Simulation summary

Calculations on a two-dimensional (2D) nanosheet of ordered WS<sub>1.5</sub>Se<sub>0.5</sub> (+1.5% in-plane biaxial strain) with GFN1-xTB (tight binding) yield a calculated minimum direct energy gap of 1.899 eV.
Calculations on ordered PbGe<sub>0.5</sub>Sn<sub>0.5</sub> in P-4m2 with vdW-DF-cx (remark: without LO-TO splitting) yield a highest Γ-point phonon frequency of 177 1/cm.
Measurements on unstrained ZnIn2Se4 (I-4) find a volume of 26.60 Å³/atom (diffraction). With PBEsol, we obtain for defect chalcopyrite zinc indium selenide (under biaxial strain of +1% in the (001) plane) a cell volume per atom of 27.3 A^3/atom.
Calculations on AuAlAsBr in R3m with PBE yield a lowest q = 0 optical phonon frequency ν<sub>opt</sub> (minus sign if imaginary) of -37.50 1/cm.
Calculations on Co4C2AsCl in P-6m2 (at 8 GPa) with r²SCAN yield a DOS within ~0.2 eV of E<sub>F</sub> of 0.375 states/eV per atom.
With LDA, we obtain for CdAlGaTe<sub>4</sub> in I-4 an average electron effective mass of 0.13 m₀.
Calculations on Hf<sub>2</sub>Nb<sub>3</sub>N<sub>5</sub> in R-3m (under 20 GPa pressure) with PBEsol yield an a-axis lattice constant of 3.072 Å, a unit-cell edge length c of 37.54 Å, a mass density of 11.46 g/cm^3 and an avg. NN distance r<sub>NN</sub> of 2.166 Å.
Calculations on Ba<sub>2</sub>SnTiO<sub>6</sub> in P4/mmm (under biaxial strain of -1% in the (110) plane) with PBEsol yield a cell volume per atom of 13.1 A^3/atom.
Calculations on Na2WS4 in Fd-3m with PBE yield a calculated electronic band gap of 1.78 eV.
With LDA, we obtain for Al<sub>3</sub>PAsSb in P3m1 a Θ<sub>D</sub> (elastic) of 372.1 K and a directionally averaged hole effective mass (harmonic mean) of 0.246 m₀.
Experimentally, NaF (Fm-3m) has an optical gap of 10.71 eV. Calculations on sodium fluoride in P6<sub>3</sub>/mmc with GW (G0W0 from PBE) yield a calculated minimum direct energy gap of 10.12 eV.
In experiments on MgTa2O6 (P42/mnm), the optical gap is 4.28 eV (at an unstated temperature, from the absorption edge in transmission, on a single crystal). With HSE06@PBE, we obtain for trirutile-type magnesium tantalate (+3.6% axial strain in the [001] direction) a calculated electronic band gap of 4.80 eV.
With PBE, we obtain for GeHfO<sub>4</sub> in P6<sub>3</sub>mc a calculated minimum direct energy gap of 4.486 eV.
Calculations on ordered Ta<sub>0.5</sub>Nb<sub>0.5</sub>Sb in Imm2 with PBEsol yield a mass density of 10.39 g/cm^3, an avg. NN distance r<sub>NN</sub> of 2.772 Å, an a-axis lattice constant of 3.687 Å, a lattice constant b of 3.708 Å, a unit-cell edge length c of 12.10 Å and a ⟨d⟩ from the Sb site to its 6 NNs of 2.781 Å.
With PBEsol, we obtain for BST50 in Fm-3m an a-axis lattice constant of 7.865 Å, a mass density of 5.689 g/cm^3 and an avg. NN distance r<sub>NN</sub> of 2.129 Å.
Calculations on PbTl<sub>2</sub>C<sub>2</sub> in P-3m1 with rev-vdW-DF2 yield a cell volume per atom of 19.4 A^3/atom.
With LDA, we obtain for ordered In<sub>0.5</sub>Ga<sub>0.5</sub>S in R3m an average electron effective mass of 0.14 m₀.
Experiment gives TiO2 (P42/mnm) a volume of 10.41 Å³/atom (diffraction). Calculations on rutile (titanium dioxide) with PBE yield a cell volume per atom of 10.7 A^3/atom.
With PBE, we obtain for cadmium selenite in Pnma (under biaxial strain of +0.8% in the (010) plane) an E<sub>strained</sub> − E<sub>unstrained</sub> of 0.577 meV/atom and an average of the two in-plane principal stresses (tension taken as positive) of 0.780 GPa.
Calculations on Mg<sub>2</sub>ZrGeO<sub>6</sub> in R3 with SevenNet-0 (machine-learned potential) (remark: without LO-TO splitting) yield a highest Γ-point phonon frequency of 649 1/cm.
With PBEsol, we obtain for NaLiTa<sub>2</sub>O<sub>6</sub> in Fm-3m (under 2.5 GPa pressure) a calculated minimum direct energy gap of 2.337 eV.
Calculations on TaWMo in Fmm2 with EAM (force field) yield a cell volume per atom of 16.4 A^3/atom.
Measurements on unstrained HfO2 (P21/c) find a volume of 11.53 Å³/atom (diffraction). With PET-MAD-S 1.6 (machine-learned potential), we obtain for monoclinic hafnium oxide (-1% axial strain in the [001] direction) a cell volume per atom of 11.5 A^3/atom.
With MACE-MPA-0 (machine-learned potential), we obtain for β-manganese dioxide (under biaxial strain of -2.4% in the (001) plane) an E<sub>strained</sub> − E<sub>unstrained</sub> of 10.59 meV/atom and an average of the two in-plane principal stresses (tension taken as positive) of -7.764 GPa.